Simulation summary

According to HSEsol, a neutral N interstitial (Nᵢ) in Mo₄N₅Ta (Amm2) (supercell of 50 atoms) has a density of states within about 0.4 eV of the Fermi level of 0.384 states/eV per atom.
According to PBEsol, GaHPRb (P3m1) has an energy of formation of -0.38 eV/atom.
At the r2SCAN level, Cd₂Hg₆SSe₃Te₄ (Pm) shows an energy of formation of -0.31 eV/atom.
According to LDA, a neutral vacant Al site (Va_Al) (site 2 of 3) in Al₃In₄P₇ (R3m) (supercell of 42 atoms) (remark: doubtful: a label or description may not fit the structure that was computed) has a net spin moment of the cell of 0.000 μB and a largest spin moment on one atom of 0.000 μB.
According to PBEsol, Ge₉Sn₅ (Cm) has a density of states within about 0.4 eV of the Fermi level of 0.084 states/eV per atom.
According to PBEsol, the ordered Ba₀.₈Ca₀.₂Te (112̄0) surface (R3̄m) (d_slab = 4.8 Å) has an electron affinity of 2.18 eV.
At the PBEsol level, the GaIn₂La₃ (101̄0) surface (P3̄m1) (d_slab = 4.7 Å) shows a work function of 3.06 eV.
At the r2SCAN level, CaN₄O₈Ta₄Zn₃ (P4̄2m) shows a volume of 11.6 Å³/atom.
At the MS-PBEl level, Rh at the Ga position (Rh_Ga) in B2 CoGa (1-in-16 replacement) shows a density of states within about 0.4 eV of the Fermi level of 0.644 states/eV per atom.
At the r2SCAN level, V substituting for Cr in Cr4Fe5 (I4/mmm) (1 in 12) (remark: doubtful) shows a density of states within about 0.4 eV of the Fermi level of 0.602 states/eV per atom, a spin polarisation near the Fermi level of 7.34 %, a net spin moment of the cell of 35.78 μB and a largest spin moment on one atom of 2.676 μB.
According to GAM, the (101) surface of Ta5W4Al (P4/mmm) (9.6 Å film) (remark: doubtful: it includes the strain energy of another functional's geometry) has a surface energy of 4.09 J/m2.
At the r2SCAN level, a (001)-cut slab of Ba₂Sr₂Zn (around 13 Å in thickness, indices relative to the ordered structure's axes, outermost Sr exchanged for Ca) shows a calculated band gap of 0.00 eV.
According to r²SCAN+rVV10+SOC, As at the Se position (As_Se) in Ag₂BaGeSe₄ (I222) (1-in-16 replacement) (remark: doubtful: it includes the strain energy of another functional's geometry) has a substitution energy of 1.40 eV.
At the PBEsol level, La₂O₆SrZr (R3) shows an energy of formation of -3.40 eV/atom.
According to PBEsol, Cd substituting for Cr in CrN (I4/mmm) (1 in 16) has a density of states within about 0.4 eV of the Fermi level of 0.752 states/eV per atom, a spin polarisation near the Fermi level of 7.81 %, a net spin moment of the cell of 2.661 μB and a largest spin moment on one atom of 2.086 μB.
According to PBEsol, NTaTi (P3m1) has an energy of formation of -1.26 eV/atom.
According to PET-MAD-S 1.6 (machine-learned potential), ordered InTe₀.₅Se₀.₅ (R3̄m) has an elastic constant C44 of 20.41 GPa, a Poisson's ratio (Hill average) of 0.325, a longitudinal speed of sound in a polycrystal of 3.268 km/s, a transverse speed of sound in a polycrystal of 1.665 km/s and an elastic Debye temperature of 183.5 K.
According to HISS, the PbS₅Sr₄ (100) surface (I4/mmm) (d_slab = 4.2 Å) has a calculated band gap of 3.29 eV.
At the LDA level, the BiOsSe (100) surface (P2₁/c) (d_slab = 12.0 Å) (remark: doubtful: it includes the strain energy of another functional's geometry) shows a surface energy of 1.25 J/m2.
At the rev-vdW-DF2 level, a sheet of GaSe (C2/m) (1 layer) shows a calculated band gap of 1.76 eV. As measured, GaSe (single tetralayer (Se-Ga-Ga-Se), P-6m2) has an optical gap of 3.3 eV (monolayer, cathodoluminescence).
At the HSE06 level, W at the vanadium position (W_V) in α-Cu₃O₈V₂ (P1̄) (1-in-4 replacement) shows a calculated gap between filled and empty levels of 0.316 eV, a net spin moment of the cell of 5 μB and a largest spin moment on one atom of 0.752 μB.
At the PET-OMat-S (machine-learned potential) level, NbSn₂ (I4/mmm) shows a volume of 21.1 Å³/atom. Experiment gives NbSn2 (Fddd) a volume of 22.12 Å³/atom (diffraction).
According to PBEsol, the Ir₂MgZn₆ (112̄0) surface (R3̄m) (d_slab = 3.6 Å) has a work function of 4.09 eV.
According to HSE06, a neutral vacant Co site (Va_Co) in škáchaite (C₂CaCoO₆) (40-atom supercell, referenced to the pure elements) (remark: doubtful: it includes the strain energy of another functional's geometry) has a defect formation energy of 6.60 eV.